Formula, Symmetry, System, Method, Remark, Result, measured
Tl3Ce2VSe6, C2/m, -, r²SCAN+rVV10, -, site moments (V) 2.24 μB, -
Cu5 Ga2 Zn1, "I4/mmm, #139", -, DFT (r2SCAN), -, permittivity at 633 nm (ε1) -9.4; permittivity at 633 nm (ε2) 18, -
Ru1 Sn2 Sr1, "P21/m, #11", -, DFT (r2SCAN), -, shear modulus 26.6 GPa; Young's modulus 71.0 GPa; Poisson ratio 0.33; density 6.81 g/cm³; hydrostatic bulk modulus 71.1 GPa; universal anisotropy index 0.61, -
cubic CaZrF6, -, -, DFT (r2SCAN), -, bulk modulus 61 GPa, bulk modulus 37 GPa (300 K)
Ca2 Pt1 Zn7, "P-4m2, #115", -, DFT (r2SCAN), -, "electrons per atom (filled shells, Pt 5d) 9.4; band centre from the Fermi level (filled shells, Pt 5d) -3.20 eV; electrons per atom (filled shells, Zn 3d) 10; band centre from the Fermi level (filled shells, Zn 3d) -7.49 eV", -
RhAu2In2Bi2, C2/m, -, DFT (r2SCAN), -, colour CIELAB (L*) 84; colour CIELAB (a*) -1; colour CIELAB (b*) 0.00; colour CIELAB (C*) 1, -
Cl4 H2 K1 Rb1, "I422, #97", -, DFT (r2SCAN), -, mean Bader charge (Rb) 0.87 e; mean Bader charge (K) 0.88 e; mean Bader charge (H) 0.42 e; mean Bader charge (Cl) -0.65 e, -
Mo2 Ni1 P4 Ti1, "P-3m1, #164", -, DFT (r2SCAN), -, "electrons per atom (filled shells, Ti 3d) 3.1; band centre from the Fermi level (filled shells, Ti 3d) -2.26 eV; electrons per atom (filled shells, Mo 4d) 5.4; band centre from the Fermi level (filled shells, Mo 4d) -3.40 eV; electrons per atom (filled shells, Ni 3d) 8.8; band centre from the Fermi level (filled shells, Ni 3d) -2.98 eV", -
Ba2 O10 Ta2 Te1, "Pbca, #61", -, r²SCAN + spin-orbit coupling, -, valence spin splitting 0.00 meV; valence spin splitting coefficient α 0.00 eV Å; conduction spin splitting 0.00 meV; conduction spin splitting coefficient α 0.00 eV Å, -
Ca2GeO4, P21/c, -, DFT (r2SCAN), -, hole mass (along a) 2.1 m_e; hole mass (along b) 20 m_e, -
Ga1 Nb6 Sn1, "Pm-3, #200", -, DFT (r2SCAN), -, site moments (Nb) 0.15 μB, -
Sc2Ti4Sn3C3, C2/c, 119Sn Mössbauer spectrum, DFT (r2SCAN), -, mean isomer shift against CaSnO3 or SnO2 2.11 mm/s, -
rock-salt ErBi, -, -, r²SCAN+rVV10, 4f levels left out, calculated band gap with spin-orbit coupling 0.00 eV, -
Lu2 Pb1 S4, "Pnma, #62", -, r²SCAN shifted to the HSE06 gap, -, onset of direct absorption at 1 per μm 3.41 eV; calculated onset above band gap 0.56 eV; onset of direct absorption at 10 per μm 3.72 eV; direct absorption at 589 nm 0.00 per μm; efficiency of an ideal solar cell 0.5 μm thick by direct absorption 1.6 %, -
Au5 Ba6 Sb1, "Immm, #71", -, DFT (r2SCAN), -, volume 33.0 Å³ per atom, -
Bi1 Ca2 O6 Pd1, "P21/c, #14", -, DFT (r2SCAN), -, unscreened plasma energy of free electrons 2.18 eV; least unscreened plasma energy over polarisations 2.01 eV; lowest plasmon 0.65 eV; interband onset 0.80 eV; width of clear window above plasmon 0.15 eV; sunlight absorbed by an opaque piece 72 %, -
Br1 Cl5 Rb2 Tc1, "I4mm, #107", -, hybrid DFT (HSE06), -, calculated band gap 3.15 eV, -
Ba1 Ni1 O5 Tb2, "Immm, #71", -, r²SCAN+U, -, largest spin moment within a sphere without 4f moments 1.61 μB, -
N2 O1 Zr2, "P1, #1", -, DFT (r2SCAN), -, elastic constant (C44) 101 GPa; elastic constant (C55) 96.2 GPa; elastic constant (C66) 95.2 GPa; elastic constant (C14) -0.1 GPa; elastic constant (C15) -0.4 GPa; elastic constant (C16) -1.8 GPa, -
ScMo2Al, F-43m, -, DFT (r2SCAN), -, interband ε2 (3 eV) 22; interband ε2 (5 eV) 8.9, -
Sr3Fe2N4, Pnna, -, hybrid DFT (HSE06), -, calculated least direct gap 2.31 eV, -
Ca2 Ir1 La1 O6, "P21/c, #14", -, DFT (r2SCAN), -, bulk modulus 128 GPa, -
Fe1 Pd2 Pt2 Rh1, "Pmc21, #26", -, DFT (r2SCAN), -, "electrons per atom (filled shells, Pt 5d) 9.0; band centre from the Fermi level (filled shells, Pt 5d) -3.48 eV", -
TaNb14W, Cmmm, -, DFT (r2SCAN), -, states at the Fermi level per eV per atom of its element (Ta 5d) 1.19; states at the Fermi level per eV per atom of its element (Nb 4d) 1.12; states at the Fermi level per eV per atom of its element (W 5d) 0.71, -
Ti1 V2, "P63/mmc, #194", -, DFT (r2SCAN), -, field gradient Vzz (Ti) -0.26 ×10²¹ V/m²; field gradient's asymmetry (Ti) 0.00; quadrupole coupling size (Ti) 1.57 MHz; highest NQR line (Ti) 0.337 MHz, -
Fe1 Mn1, "Pmmn, #59", -, DFT (r2SCAN), -, net moment 0.00 μB per atom, -
inverse spinel CoGa2O4, "Imma, #74", -, r²SCAN+U shifted to the HSE06 gap, -, refractive index at long wavelengths 1.95; electronic permittivity 3.80; refractive index at 589 nm 1.99; birefringence at long wavelengths 0.020; birefringence at 589 nm 0.024; onset of direct absorption at 1 per μm 3.91 eV, "CoGa2O4 (spinel, Fd-3m): refractive index 1.98 (single crystal, at 800 nm, ellipsometry)"
Ba4Mg, I4/mmm, -, DFT (r2SCAN), -, absorption of a small sphere in water (400 to 700 nm) 41 μm²/μm³; absorption of a small sphere in water (700 to 1350 nm) 9.3 μm²/μm³, -
Pt8In2As, P4/mmm, -, DFT (r2SCAN), -, shear modulus 67.3 GPa; Young's modulus 183 GPa; Poisson ratio 0.36; density 17.2 g/cm³; hydrostatic bulk modulus 213 GPa; universal anisotropy index 0.35, -
Am3 Bi1 O14 Ru4, "R-3m, #166", -, DFT (r2SCAN), -, plasma frequency 1.15 eV; rms Fermi velocity 1.46 ×10⁵ m/s; resistivity times mean free path 58.7 ×10⁻¹⁶ Ω m²; lowest plasma frequency 1.08 eV; highest plasma frequency 1.27 eV; resistivity times mean free path along best axis 45.5 ×10⁻¹⁶ Ω m², -
Ni1 P2 Sc6, "P-62m, #189", -, DFT (r2SCAN), -, log moment slope with log volume 0.33; hydrostatic bulk modulus 91.4 GPa, -
Pm1 Po1, "Fm-3m, #225", -, r²SCAN+rVV10, -, plasma frequency 5.42 eV; rms Fermi velocity 7.65 ×10⁵ m/s; resistivity times mean free path 13.3 ×10⁻¹⁶ Ω m², -